DFT results

Within HSE, Ba2ZrTiO6 in Fm-3m is found to have a calculated least direct gap of 3.89 eV. Within HSE, F₈Lu₂Pb in #12 is found to have a calculated least direct gap of 7.47 eV. Within HSE, Be₂Li₂SiTe₅ in #44 is found to have a calculated least direct gap of 1.09 eV. IOSc in #59 was studied in r²SCAN, where its calculated least direct gap equals 2.51 eV. Within HSE, Li2GeSiO5 in Cm is found to have a calculated least direct gap of 5.67 eV. Within HSE, Cl₅PbTl₃ in #19 is found to have a calculated least direct gap of 4.10 eV. CN₄Th₂ in #64 was studied in HSE, where its calculated least direct gap equals 3.66 eV. Within HSE, BaO₃Te in #11 is found to have a calculated least direct gap of 3.89 eV. As measured, it has a smallest direct gap of 3.8 eV (powder, diffuse reflectance). I₆K₂MgSn in #149 was studied in r²SCAN+rVV10, where its calculated least direct gap equals 3.10 eV. Within HSE, O₃RbTa in #38 is found to have a calculated least direct gap of 4.42 eV and a calculated band gap with spin-orbit coupling of 3.71 eV. Within HSE, Cl₆RbV in #216 is found to have a calculated least direct gap of 1.86 eV. zircon-type O₄ScV in #141 was studied in HSE, where its calculated least direct gap equals 4.17 eV. Experiment gives it an optical gap of 3.49 eV (77 K, lowest band of the luminescence excitation spectrum). CaCuFTe in #129 was studied in r²SCAN+rVV10, where its calculated least direct gap equals 2.23 eV. Br₂O₃Th₂ in #166 was studied in r²SCAN, where its calculated least direct gap equals 3.91 eV. ordered ZnSe₀.₂S₀.₈ in #44 was studied in HSE, where its calculated least direct gap equals 2.89 eV, its density equals 4.31 g/cm³ and its energy above competing phases equals 6 meV/atom. BeGa2O4 in P21/m was studied in HSE, where its calculated least direct gap equals 4.84 eV. Mg6SbPN2 in I-42m was studied in HSE, where its calculated least direct gap equals 1.96 eV and its calculated band gap with spin-orbit coupling equals 1.87 eV. Within HSE, CdGeS₄Zn in #82 is found to have a calculated least direct gap of 3.04 eV, a density of 3.96 g/cm³ and an energy above competing phases of 23 meV/atom. As₄BrKO₆ in #191 was studied in HSE, where its calculated least direct gap equals 4.46 eV. S₂SeZn₃ in #44 was studied in HSE, where its calculated least direct gap equals 2.83 eV, its density equals 4.48 g/cm³ and its energy above competing phases equals 8 meV/atom. RbSb in #19 was studied in HSE, where its calculated least direct gap equals 1.13 eV. In experiments on it, the band gap is 0.88 eV. AgAs₂Li₅ in #59 was studied in HSE, where its calculated least direct gap equals 1.49 eV, its density equals 3.69 g/cm³ and its energy above competing phases equals -1 meV/atom. cristobalite-like BO₄P was studied in HSE, where its calculated least direct gap equals 9.76 eV. K(NH3)2NH2 in C2221 was studied in HSE, where its calculated least direct gap equals 4.04 eV. scheelite GeO₄Zr was studied in r²SCAN, where its calculated least direct gap equals 4.73 eV. Within HSE, AgHgIS in #19 is found to have a calculated least direct gap of 2.47 eV. O₆SrTa₂ in #162 was studied in HSE, where its calculated least direct gap equals 6.06 eV and its calculated band gap with spin-orbit coupling equals 6.01 eV. Experiment gives O6SrTa2 (orthorhombic, Pnma) a band gap of 4.4 eV. Within HSE, Bi₂O₃S₂Th in #129 is found to have a calculated least direct gap of 1.30 eV. ZnMoO4 in P2/c was studied in LDA, where its calculated least direct gap equals 2.18 eV. As measured, it has a band gap of 3.22 eV (wolframite). Within r²SCAN+rVV10, BrCl₂CsGe in #144 is found to have a calculated least direct gap of 1.82 eV. AlKO₂ in #92 was studied in HSE, where its calculated least direct gap equals 5.64 eV. BeCsNbO₄ in #216 was studied in HSE, where its calculated least direct gap equals 5.96 eV.